Simulation summary

Crystal; Space group; System; Functional; Remark; Calculated band-gap energy [eV]; experiment
MnPdSb4; P2/m; spins up-down-up-down; WC; -; 0.0; -
NaMgSb; P4/nmm; -; HSE06@PBE; -; 1.6; -
Sc3Ga2Al3As8; Cmm2; -; GGA-PBEsol; -; 0.6; -
Co8Ag; I4/mmm; -; mBEEF; -; 0.0; -
Sr4CuAg3Zn2; Cm; +2% (001) biaxial strain; HSE06 hybrid DFT; -; 0.0; -
C10H10F6ClN2P; C2/m; under +4.5% shear between [100] and [010]; HSE06+D3; doubtful: the differences between the cells may be largely numerical noise or rounding; 5.5; -
Co3Rh3Pt2; Pmm2; -; WC; -; 0.0; -
ZrNiGa; P63/mmc; -; optB88-vdW; -; 0.0; -
Bi2SbTe3; P-3m1; -4.5% [0001] uniaxial strain; rev-vdW-DF2; -; 0.0; -
CoTiCl6; R-3; -; TASK; -; 1.0; -
Li2BeSiTe4; P1; -; HSE06 hybrid DFT; -; 1.2; -
U3O8; P-62m; Amm2 starting geometry; HSE06 hybrid DFT; doubtful; 0.0; U3O8 (Amm2): band gap 1.89 eV (film, UV-vis spectroscopy)
C2H9N4O4P; Cc; at 1 GPa; r²SCAN+D3(BJ); -; 5.4; -
YbIrIn5; P4/mmm; -; r2SCAN meta-GGA; 4f levels left out; 0.0; -
MnFeGe; Pmmn; +2.4% biaxial strain in (001), no Poisson relaxation; HSE06 hybrid DFT; -; 0.0; -
C6H4BrNO2; P-1; 1.5 GPa; HSE06+D3; -; 4.1; -